First-principles data

| crystal | symmetry | system | functional | remark | result | experiment |
|---|---|---|---|---|---|---|
| Al1 Sn1 Ti2 | P6_3/mmc | - | DFT (PBEsol) | - | density 5.580 g/cm³; mean distance to the nearest neighbour 2.853 Å; lattice constant a 3.014 Å; lattice constant c 18.26 Å; mean distance from the Al site to its 6 nearest neighbours 2.835 Å | - |
| As2 Nb1 | I4/mmm | - | DFT-LDA | - | density 8.344 g/cm³; mean distance to the nearest neighbour 2.736 Å; lattice constant a 3.384 Å; lattice constant c 8.438 Å; mean distance from the As site to its 10 nearest neighbours 2.788 Å | As2 Nb1 (monoclinic, C2/m): density = 7.41 g/cm³ |
| delta-WN | P-6m2 | - | DFT (PBE) | - | density 15.83 g/cm³; mean distance to the nearest neighbour 2.205 Å; lattice constant a 2.869 Å; lattice constant c 2.911 Å; mean distance from the W site to its 6 nearest neighbours 2.205 Å | density = 15940 kg/m³, or 15.94 g/cm³ (hexagonal), a = 2.9 Å (hP2) |
| Cd2AsCl | P-6m2 | - | r2SCAN meta-GGA | - | density 5.749 g/cm³; mean distance to the nearest neighbour 2.830 Å; lattice constant a 4.068 Å; lattice constant c 6.756 Å; mean distance from the Cl site to its 6 nearest neighbours 3.037 Å | - |
| B1 ZrC | - | - | DFT (PBEsol) | - | density 6.726 g/cm³; mean distance to the nearest neighbour 2.336 Å; lattice constant a 4.672 Å; mean distance from the Zr site to its 6 nearest neighbours 2.336 Å | density = 6.63 g/cm³ (NaCl type, theoretical density), a = 4.696 Å (cubic, 298 K) |
| Ga4Cl7 | R-3m | - | r2SCAN meta-GGA | - | density 2.944 g/cm³; mean distance to the nearest neighbour 2.412 Å; lattice constant a 6.930 Å; lattice constant c 42.89 Å; mean distance from the Cl site to its first shell of neighbours 2.263 Å | - |
| Hg5MnSe2Te4 | Cm | - | DFT (PBE) | - | density 7.102 g/cm³; mean distance to the nearest neighbour 2.709 Å; lattice constant a 7.885 Å; lattice constant b 13.69 Å; lattice constant c 7.480 Å; β of the conventional cell 90.14 ° | - |
| C1 In2 O1 | P4/mmm | - | DFT (PBE) | - | density 7.772 g/cm³; mean distance to the nearest neighbour 2.324 Å | - |
| c-Si | - | - | DFT (PBEsol) | - | density 2.317 g/cm³; mean distance to the nearest neighbour 2.356 Å; lattice constant a 5.440 Å; mean distance from the Si site to its 4 nearest neighbours 2.356 Å | density = 2.33 g/cm³ (bulk), a = 5.431 Å (cubic (FCC lattice)) |
| Cd7 Se2 Te5 | R3m | - | DFT (PBE) | - | density 5.464 g/cm³; mean distance to the nearest neighbour 2.786 Å; lattice constant a 4.600 Å; lattice constant c 78.75 Å; mean distance from the Cd site to its 4 nearest neighbours 2.817 Å | - |
| Nb1 S2 Se2 W1 | P3m1 | - | PBE+D3(BJ) | - | density 7.176 g/cm³; mean distance to the nearest neighbour 2.478 Å; lattice constant a 3.286 Å; lattice constant c 12.34 Å; mean distance from the Nb site to its 6 nearest neighbours 2.514 Å | - |
| defect pyrochlore CsW2O6 | - | ε_biax = -3% in the (001) plane | DFT (PBEsol) | - | density 7.448 g/cm³; mean distance to the nearest neighbour 2.050 Å; shortest distance from O to its first shell of neighbours 1.902 Å; longest distance from O to its first shell of neighbours 1.925 Å; strain normal to the (001) plane 2.084 % | - |
| rock-salt InN | Fm-3m | - | DFT (PBE) | - | density 8.259 g/cm³; mean distance to the nearest neighbour 2.348 Å; lattice constant a 4.697 Å; shortest distance from In to another atom 2.348 Å | InN (wurtzite, P63mc): density = 6.88 g/cm³ (300 K) |
| Co1 Fe3 Mn2 | P3m1 | - | DFT (PBEsol) | - | density 9.334 g/cm³; mean distance to the nearest neighbour 2.374 Å; lattice constant a 2.435 Å; lattice constant c 11.65 Å; mean distance from the Mn site to its 12 nearest neighbours 2.426 Å | - |
| La1 N4 Sc3 | Pm-3m | Imma ordering, 50% unlike pairs | DFT (PBE) | - | density 5.045 g/cm³; mean distance to the nearest neighbour 2.385 Å; lattice constant a 4.770 Å | - |
| fcc Pt | - | - | DFT (PBEsol) | - | density 21.63 g/cm³; mean distance to the nearest neighbour 2.767 Å; lattice constant a 3.913 Å; mean distance from the Pt site to its 12 nearest neighbours 2.767 Å | density = 21.45 g/cm³ (native platinum), a = 3.923 Å (cubic, 300 K) |
| 1T-PtSe2 | P-3m1 | - | PBE+D3(BJ) | - | density 9.883 g/cm³; mean distance to the nearest neighbour 2.526 Å; lattice constant a 3.773 Å; lattice constant c 4.812 Å; mean distance from the Pt site to its 6 nearest neighbours 2.526 Å | density = 9.53 g/cm³, a = 3.728, c = 5.081 Å (1T) |
| N2 Sn1 Zn1 | R-3m | - | DFT (PBEsol) | - | density 7.884 g/cm³; mean distance to the nearest neighbour 2.223 Å; lattice constant a 3.167 Å; lattice constant c 15.43 Å; mean distance from the Sn site to its 6 nearest neighbours 2.211 Å | - |
| Cd1 Ge1 N2 | P-6m2 | - | rev-vdW-DF2 | - | density 5.435 g/cm³; mean distance to the nearest neighbour 2.014 Å; lattice constant a 3.488 Å; lattice constant c 6.177 Å; mean distance from the Cd site to its 3 nearest neighbours 2.014 Å | - |
| SiSn | P3m1 | - | DFT (PBEsol) | - | density 4.568 g/cm³; mean distance to the nearest neighbour 2.527 Å; lattice constant a 4.194 Å; lattice constant c 14.01 Å; mean distance from the Sn site to its 4 nearest neighbours 2.664 Å | - |
| spinel ZnGa2O4 | Fd-3m | - | DFT-LDA | - | density 6.321 g/cm³; mean distance to the nearest neighbour 1.958 Å; lattice constant a 8.267 Å; mean distance from the Ga site to its 6 nearest neighbours 1.979 Å | density = 6.17 g/cm³ (spinel, single crystal), a = 8.37 Å (spinel) |
| Al3 As1 P2 | P3m1 | - | DFT (PBEsol) | - | density 2.836 g/cm³; mean distance to the nearest neighbour 2.382 Å; lattice constant a 3.918 Å; lattice constant c 9.596 Å; mean distance from the Al site to its 4 nearest neighbours 2.399 Å | - |
| Sb | I4_1/amd | - | DFT (PBEsol) | - | density 7.162 g/cm³; mean distance to the nearest neighbour 3.083 Å; lattice constant a 5.957 Å; lattice constant c 3.182 Å; mean distance from the Sb site to its 6 nearest neighbours 3.116 Å | Sb (R-3m): density = 6.7 g/cm³ (cast) |
| H1 S1 | P6_3mc | - | r2SCAN+rVV10 | - | density 2.078 g/cm³; mean distance to the nearest neighbour 1.347 Å; lattice constant a 2.982 Å; lattice constant c 6.860 Å; shortest distance from H to another atom 1.347 Å | - |
| ordered Cd0.25Mg0.25Hg0.5S0.25Te0.75 | Amm2 | - | DFT (PBE) | - | density 5.937 g/cm³; mean distance to the nearest neighbour 2.705 Å; lattice constant a 9.160 Å; lattice constant b 9.098 Å; lattice constant c 12.79 Å | - |
| Ge1 O6 Ti2 | C2 | - | DFT (PBEsol) | doubtful | density 2.852 g/cm³; lattice constant b 5.595 Å; lattice constant c 5.951 Å; β of the conventional cell 92.35 ° | - |
| ordered NaCl0.75Br0.25 | P4/mmm | - | DFT (PBEsol) | - | density 2.680 g/cm³; mean distance to the nearest neighbour 3.027 Å; lattice constant a 3.507 Å; lattice constant c 14.02 Å; mean distance from the Na site to its first shell of neighbours 3.170 Å | - |
| tetragonal SrZrO3 | - | - | DFT (PBEsol) | - | density 5.481 g/cm³; mean distance to the nearest neighbour 2.187 Å; lattice constant a 5.744 Å; lattice constant c 8.332 Å; shortest distance from Zr to another atom 2.083 Å | density = 5.3 g/cm³ (tetragonal perovskite, 1173 K, theoretical density), a = 5.85, c = 8.295 Å (tetragonal, high-temperature form, above 900 C) |
| Al1 Au1 Er1 | F-43m | - | DFT (PBE) | - | density 8.953 g/cm³; mean distance to the nearest neighbour 2.867 Å; lattice constant a 6.621 Å; mean distance from the Er site to its 4 nearest neighbours 2.867 Å | - |
| Bi1 La1 O6 Sr2 | P4/mmm | - | DFT (PBEsol) | - | density 6.078 g/cm³; mean distance to the nearest neighbour 2.335 Å; lattice constant a 4.400 Å; lattice constant c 8.738 Å; mean distance from the La site to its 6 nearest neighbours 2.240 Å | - |
| Mo1 Si5 Ti1 W2 | Cm | - | r2SCAN meta-GGA | - | density 8.598 g/cm³; mean distance to the nearest neighbour 2.599 Å; lattice constant a 12.19 Å; lattice constant b 4.568 Å; lattice constant c 4.620 Å; β of the conventional cell 101.7 ° | - |
| Li2ZnNbO4 | P-6m2 | - | DFT (PBE) | - | density 4.329 g/cm³; mean distance to the nearest neighbour 1.959 Å; lattice constant a 3.508 Å; lattice constant c 8.501 Å; mean distance from the Nb site to its 5 nearest neighbours 1.986 Å | - |